Simulation summary

According to HSE06, the (100) surface plane of Sn3Sb2As (space group I4/mmm, tetragonal) (8.5 Å thick film) has an average DOS within approximately ±0.2 eV of the Fermi level of 0.397 states/eV per atom.
According to r2SCAN, a C atom occupying a N lattice site (C_N) (next to 6 Sc) in ordered Sc0.4In0.4Ga0.2N (space group R3m, rhombohedral) (doped with 6.67% carbon) has a lattice parameter a of 3.211 angstrom, a cell length c of 39.10 angstrom, an average distance from the impurity site to the 6 nearest atoms of 2.284 angstrom and a relative change in volume per atom of 0.851 %.
At the PBEsol+D3 level, the (010) surface plane of MgHg2SeTe2 (space group Cm, monoclinic) (4.5 Å thick film) shows a calculated Eg of 1.86 eV.
At the r2SCAN level, the (100) surface plane of ordered Ga0.2Al0.8Sb (space group I-4m2, tetragonal) (8.7 Å thick film) shows an ionization potential (IP) of 5.04 eV.
At the LDA level, the (001) surface plane of ordered In0.5GaAl0.5O3 (space group C2/c, monoclinic) (10.4 Å thick film) (remark: doubtful: it includes the strain energy of another functional's geometry) shows an E_surf of 1.59 J m⁻².
According to r2SCAN+SOC, the (010) surface plane of Cu2HgSiSeTe3 (space group Cm, monoclinic) (8.5 Å thick film) (remark: doubtful: the cells may differ in a second way, such as a distortion that only some of them made, so their differences needn't come from the stated change) has an ionization potential (IP) of 5.36 eV.
According to r2SCAN, Rb2Pt3S4 (space group Fmmm) has an average volume per atom of 25.4 Å³ per atom. Measurements on it find a volume of 25.59 Å³/atom (diffraction).
According to HSE12, a (10-10)-oriented slab of Ti2NiAl3 (slab thickness of about 9 Å, surface indexed in the ordered cell) has a calculated Eg of 0.00 eV.
At the r2SCAN+D3(BJ) level, a P atom occupying a Se lattice site (P_Se) (site 6 of 9) in Ti2Sn3SSe9 (space group P1, triclinic) (1 of 18 replaced) shows an average DOS within approximately ±0.4 eV of the Fermi level of 0.387 states/eV per atom.
At the r2SCAN level, the (11-20) surface plane of Tl2GeF6 (space group P-3m1, trigonal) (11.6 Å thick film) shows an electron affinity (EA) of 2.71 eV.
According to PBEsol, the (10-10) surface plane of ThNiAl (space group P-62m, hexagonal) (18.0 Å thick film) has an E_surf of 1.69 J m⁻².
At the r2SCAN level, a sheet of Sn4TeS7 (space group P3m1) (2 layers) (remark: doubtful) shows an ionization potential (IP) of 6.52 eV.
At the HSEsol+SOC level, YSc5Ga2O2 (space group Amm2, orthorhombic) (remark: doubtful: it includes the strain energy of another functional's geometry) shows a ΔE_mix vs. Cmcm Y3GaO and Cmcm Sc3GaO of 29.75 meV atom⁻¹.
At the revTPSS level, the (010) surface plane of AgSbTe2 (space group C2/m, monoclinic) (8.6 Å thick film) shows an ionization potential (IP) of 4.19 eV.
According to LDA, the (11-20) surface of SrNiGe2 (space group R-3m) (4.0 Å film) has a work function Φ of 3.30 eV.
At the vdW-DF-cx level, a Cd atom occupying a Cu lattice site (Cd_Cu) in La4CuZn (space group P4/mmm, tetragonal) (1 of 4 replaced) shows an average DOS within approximately ±0.4 eV of the Fermi level of 1.302 states/eV per atom.
At the r2SCAN0 level, Bi3AsS6 (space group Cmc2_1, orthorhombic) shows a calculated widest band gap in the vicinity of the Fermi level of 2.821 eV and a calculated HOMO-LUMO gap of 2.821 eV.
According to mBEEF, a free-standing 2D crystal of Td-WTe2 (1-layer) has a work function Φ of 4.72 eV. Experiment gives WTe2 (Pmn21) a work function of 4.9 eV ((001) face, laser ARPES).
At the r2SCAN level, MnSbS2Cl (space group Pnma, orthorhombic) (remark: not the ground state) shows a magnetic moment of 1.00 μ_B/atom.
At the r2SCAN level, a Ga atom occupying a Sn lattice site (Ga_Sn) in SrMgAlSn2 (space group I-4m2, tetragonal) (1 of 10 replaced) shows a lattice parameter a of 4.553 angstrom, a cell length c of 12.80 angstrom, an average distance from the impurity site to the 5 nearest atoms of 2.717 angstrom and a relative change in volume per atom of -2.075 %.
According to HSE06, a neutral O vacancy in BaLaAl2O6 (space group Fm-3m) (40-atom cell, from the pure elements) (remark: doubtful: it includes the strain energy of another functional's geometry) has an E_f of -1.59 eV.
According to rSCAN, Ta2Nb2Pt5 (space group Immm) (remark: doubtful: it includes the strain energy of another functional's geometry) has an E_f of -0.54 eV per atom.
According to LDA, a Co atom occupying a Te lattice site (Co_Te) (site 3 of 3) in alpha-As2Te3 (space group C2/m, monoclinic) (1 of 18 replaced) (remark: doubtful: it includes the strain energy of another functional's geometry) has a substitutional energy of 0.91 eV.
At the PBEsol level, the (001) surface plane of YCo4Sn6 (space group I-42m, tetragonal) (4.6 Å thick film) shows an E_surf of 1.31 J m⁻².